DFT results

1. USbTe (P4/nmm): GGA-PBEsol density 10.16 g/cm³, mean distance to the nearest neighbour 3.073 Å, lattice constant a 4.247 Å, lattice constant c 8.834 Å, mean distance from the U site to its 9 nearest neighbours 3.167 Å; vs experiment: a = 4.319, c = 9.057 Å (diffraction)
2. Zn3Au5 (P4/mmm): r²SCAN density 15.21 g/cm³, mean distance to the nearest neighbour 2.696 Å, lattice constant a 3.239 Å, lattice constant c 12.29 Å, mean distance from the Zn site to its 10 nearest neighbours 2.799 Å
3. Cu2Ni2CoRh (Cm): GGA-PBEsol density 9.913 g/cm³, mean distance to the nearest neighbour 2.474 Å, lattice constant a 9.248 Å, lattice constant b 2.540 Å, lattice constant c 6.011 Å, β of the conventional cell 105.4 °
4. Mn2KF7 (Cmmm): r²SCAN (remark: doubtful) density 3.416 g/cm³, mean distance to the nearest neighbour 1.965 Å, lattice constant b 11.82 Å, lattice constant c 3.796 Å, mean distance from the Mn site to its 7 nearest neighbours 2.064 Å